Task: estimate the HSE06+D3 result for thorium oxysulfide (P4/nmm, No. 129).
Answer: calculated VBM–CBM gap 1.88 eV
Measurements on it find a band gap of 2.22 eV (single crystal, single-crystal optical absorption).

Q: What does r2SCAN0 give for silver indium telluride (I-42d, No. 122) (on the r2SCAN+rVV10 structure)?
A: The calculated VBM–CBM gap is 1.83 eV.
In the lab, it shows a band gap of 1.04 eV.

Q: What does r2SCAN0 give for yttrium iron garnet (YIG) (on the r2SCAN+U structure)?
A: The calculated VBM–CBM gap is 4.57 eV.
As measured, it has a band gap of 3.0 eV.

Q: What does r2SCANh give for Pb2Nb2O3(SeO3)4 (C2/c)?
A: The calculated VBM–CBM gap is 3.78 eV.
In experiments on Pb2Nb2O3(SeO3)4 (monoclinic), the band gap is 3.15 eV.